CaAl2Si2 (P-3m1): calculated and measured properties

Melting point
- expt.: 940 °C, or 1213 K (congruent, approximate)
- calculated, DFT-r2SCAN: 1309 K

Band gap
- expt.: 0 eV (CaAl2Si2 type, a metal, no gap)
- calculated, RPBE: 0.00 eV
- calculated, vdW-DF-C09: 0.00 eV
- calculated, optB88-vdW: 0.00 eV
- calculated, SCAN: 0.00 eV
- calculated, DFT-PBEsol: 0.00 eV
- calculated, DFT (LDA): 0.00 eV
- calculated, WC: 0.00 eV
- calculated, AM05: 0.00 eV
- calculated, TPSS: 0.00 eV
- calculated, DFT-PBE: 0.00 eV
- calculated, DFT-HSE06: 0.00 eV
- calculated, PBE+SOC: 0.00 eV
- calculated, DFT-r2SCAN: 0.00 eV
- calculated, HSE06 with spin-orbit coupling: 0.00 eV

Volume
- expt.: 21.11 Å³/atom (diffraction)
- calculated, PET-OMat-S (machine-learned potential): 21.24 Å³/atom
- calculated, DFT (LDA): 20.09 Å³/atom
- calculated, DFT-PBE: 21.21 Å³/atom
- calculated, DFT-r2SCAN: 21.07 Å³/atom
- calculated, SevenNet-0 (machine-learned potential): 21.34 Å³/atom
- calculated, MACE-MPA-0 (machine-learned potential): 20.97 Å³/atom
- calculated, SevenNet-l3i5 (machine-learned potential): 21.22 Å³/atom
- calculated, DFT-PBEsol: 20.61 Å³/atom
- calculated, SCAN: 20.95 Å³/atom
- calculated, DFT-HSE06: 21.1 Å³/atom
- calculated, WC: 20.77 Å³/atom
- calculated, r2SCAN+rVV10: 20.92 Å³/atom
- calculated, AM05: 20.59 Å³/atom
- calculated, vdW-DF-C09: 20.82 Å³/atom

Debye temperature
- expt.: 390 K (CaAl2Si2 type, calorimetric, relaxation calorimetry)
- calculated, PET-OMAD-S (machine-learned potential): 460.4 K
- calculated, DFT-r2SCAN: 531 K
- calculated, DFT-PBEsol: 497.5 K

Lattice constant a
- expt.: 4.13 Å (single crystal, single-crystal X-ray diffraction)
- expt.: 4.137 Å (trigonal CaAl2Si2-type, 298 K, single crystal X-ray diffraction)
- calculated, DFT-r2SCAN: 4.137 Å
- calculated, DFT-PBEsol: 4.131 Å
- calculated, DFT-PBE: 4.158 Å

Lattice constant c
- expt.: 7.145 Å (single crystal, single-crystal X-ray diffraction)
- expt.: 7.131 Å (trigonal CaAl2Si2-type, 298 K, single crystal X-ray diffraction)
- calculated, DFT-PBE: 7.083 Å
- calculated, DFT-r2SCAN: 7.108 Å
- calculated, DFT-PBEsol: 6.983 Å